## rock-salt CdS in Fm-3m, cubic, +1.5% [001] uniaxial strain
r²SCAN results
remark: without LO-TO splitting
ω_max(Γ): 148 cm^-1
expt.: CdS (F-43m): highest zone-centre phonon = 246 cm⁻¹ (film, 4.1 nm, 100 K, in situ resonant Raman)

## Au2Cu2In in C2/m
PBEsol results
remark: without LO-TO splitting
ω_max(Γ): 174 cm^-1